formula, space group, system, functional, result, measured
rhombohedral O₃SnZn, R3m, "2D sheet, 2 layers", HSE06+D3(BJ), computed E_g^dir 0.269 eV, "bulk O3SnZn (R-3): band gap 3.7 eV (powder, optical absorption)"
orthorhombic ordered Sc₀.₇₅In₀.₂₅N, Pmmn, -, DFT-LDA, computed E_g^dir 0.517 eV, -
tetragonal ordered Mg₀.₅Cd₀.₂₅Zn₀.₂₅O, I4̄2m, -, HSE, computed E_g^dir 2.993 eV; hole effective mass m_h* harmonically averaged over directions 0.908 m0, -
orthorhombic Ba₂HgSb₂(100) surface, Cmc2₁, 7.3 Å film, r²SCAN, computed E_g^dir 0.833 eV, -